Simulation summary

| crystal | symmetry | system | observed | theory | atomic volume [A^3/atom] |
|---|---|---|---|---|---|
| Ga3B4N4P3 | R3m | at 4.5 GPa | - | rev-vdW-DF2 | 10.9 |
| MgAu2SiSe4 | I-42m | - | - | rev-vdW-DF2 | 25.1 |
| tetragonal U₂RhCd₈ | P4/mmm, tetragonal | - | - | PET-OMat-S (machine-learned potential) | 23.8 |
| cubic CoPdAs | F4̄3m, cubic | - | - | PET-OMat-S (machine-learned potential) | 15.2 |
| orthorhombic La₄CoBi₂ | Cmmm, orthorhombic | - | - | r²SCAN | 30.9 |
| triclinic C₄H₈N₁₀O₈ | P1̄, triclinic | - | volume 9.79 Å³/atom (296 K, diffraction) | HSE06+D3(BJ) | 9.8 |
| orthorhombic MgRuIn | Amm2, orthorhombic | biaxially strained by -2.4% in the (001) plane | - | GGA-PBEsol | 16.3 |
| hexagonal NbRh₃ | P6₃/mmc, hexagonal | - | NbRh3 (Pm-3m): volume 14.34 Å³/atom (diffraction) | GGA-PBEsol | 14.2 |
| cubic LiCo₂Si | Fm3̄m, cubic | - | - | r²SCAN | 9.9 |
| orthorhombic Ta₃Ru₃AgAl | Pmm2, orthorhombic | - | - | r²SCAN | 15.7 |
| monoclinic ordered CsAlSe₁.₅S₀.₅ | Pm, monoclinic | - | - | r²SCAN | 37.6 |
| AgSn | P6/mmm | - | - | MACE-MPA-0 (machine-learned potential) | 24.7 |
| PbH4 | C2/c | at 1 GPa | - | optB88-vdW | 13.9 |
| tetragonal V₂Sn | I4/mmm, tetragonal | - | - | r²SCAN | 15.7 |
| Cu6PbWSe8 | F-43m | - | - | PBEsol+U | 22.5 |
| rhombohedral Cr₅Al₂CN₂ | R3̄m, rhombohedral | without spin polarization | - | r²SCAN | 10.4 |